Computed values

HgZnCdSe$_3$ [Cc, no. 9], uniaxial strain ∥ [010]: -1%; HSE06 hybrid DFT; maximum first-shell bond length around zinc 2.496 Å; average lateral strain 0.330 %
Al$_2$PAs [P3m1, no. 156], uniaxial strain ∥ [0001]: -1.5%; SevenNet-0+D3(BJ) (machine-learned potential); strain energy 1.671 meV atom⁻¹; applied uniaxial stress (σ > 0 for tension) -1.613 GPa
BaAgBr$_6$ [R-3m, no. 166]; HSE06 hybrid DFT; ΔE$_f$ -0.90 eV atom⁻¹
Zn$_2$SiO$_4$ [I-42m, no. 121], uniaxial strain ∥ [001]: -0.5%; MACE-MPA-0 (machine-learned potential); volume 12.9 Å^3/atom; vs experiment: unstrained Zn2SiO4 (R-3): volume 12.42 Å³/atom (diffraction)
LaAg [Cmcm, no. 63]; r2SCAN meta-GGA; N(E) within ~0.2 eV of E$_F$ 0.915 states/eV per atom; mean Fermi velocity ⟨v$_F$⟩ 2.997 10⁵ m/s; Drude plasma energy ħω_p averaged over directions 3.091 eV; direction-averaged ρλ 20.80 10⁻¹⁶ Ω m²
Na₂MgSiTe₄ [I4̄2m]; DFT (PBEsol); CBM effective mass 0.30 m₀
SrLaCuIn [F-43m, no. 216], in the unit cell of SrLaAuIn; HSE12s; calculated bandgap 0.00 eV
BiSc$_2$AlN$_4$ [Pmmm, no. 47]; DFT (PBEsol); lowest optical phonon frequency at Γ (imaginary shown as negative) -209.2 cm^-1
NbV$_3$O$_{10}$ [P1, no. 1]; HSE06 hybrid DFT; bulk elastic modulus 15 GPa
1T-TiS$_2$, +2% strain along the [11-20] axis, no transverse cell relaxation; GFN1-xTB (tight binding) (remark: doubtful: it relaxed to a cell whose proportions differ from the given one's by over 8%); N(E) within ~0.2 eV of E$_F$ 1.745 states/eV per atom; mean Fermi velocity ⟨v$_F$⟩ 0.490 10⁵ m/s; strain energy 2.682 meV atom⁻¹; applied uniaxial stress (σ > 0 for tension) 2.204 GPa
Ni$_6$AlSi [P4/mmm, no. 123]; HSE06 hybrid DFT (remark: doubtful); volume 10.9 Å^3/atom
BeZn$_5$SSe$_5$ [Pm, no. 6], pressurized to 0.5 GPa; r2SCAN meta-GGA; lowest optical phonon frequency at Γ (imaginary shown as negative) 51.37 cm^-1; mean electronic dielectric constant ε$_∞$ 6.100; direction-averaged n(0) 2.470
MgZn3Se3Te [P3m1], +0.5% biaxial strain in the (11-20) plane; HSE06 hybrid DFT; lowest optical phonon frequency at Γ (imaginary shown as negative) 40.46 cm^-1
ZrAlN$_2$ [I4$_1$/amd, no. 141]; r²SCAN+rVV10; N(E) within ~0.2 eV of E$_F$ 0.223 states/eV per atom
AgNCO [Cmcm]; r²SCAN+rVV10 (remark: doubtful: it includes the strain energy of another functional's geometry); ΔE$_f$ 0.34 eV atom⁻¹
La$_2$Ti$_2$GeO$_9$ [C2/m, no. 12]; optB88-vdW (remark: doubtful: it includes the strain energy of another functional's geometry); ΔE$_f$ -3.28 eV atom⁻¹
Na2Li2CaP2 [R-3m], on the lattice of Na2Li2SrP2; AK13; calculated minimum vertical band gap 3.071 eV
CaAlGaTe$_4$ [Ama2, no. 40]; r2SCAN meta-GGA; CBM effective mass 0.28 m₀
MgCd$_4$O$_5$ [I-4, no. 82]; PBEsol+D3(BJ) (remark: doubtful: it includes the strain energy of another functional's geometry); ΔE$_f$ -1.34 eV atom⁻¹
Pt$_4$Pd$_3$Al [I4/mmm, no. 139]; DFT (PBEsol); volume 14.6 Å^3/atom
Cu$_3$Zn$_2$Al [Cmmm, no. 65]; SG4; ΔE$_f$ -0.16 eV atom⁻¹
Ni$_3$IrCo$_4$ [C222, no. 21]; DFT (PBEsol) (remark: doubtful: it relaxed to a cell whose proportions differ from the given one's by over 8%); volume 10.9 Å^3/atom
Hf$_2$CB [I4$_1$/amd, no. 141]; TM; volume 13.0 Å^3/atom
GaAl$_2$P$_3$ [Immm, no. 71]; HSE03; lowest optical phonon frequency at Γ (imaginary shown as negative) 66.61 cm^-1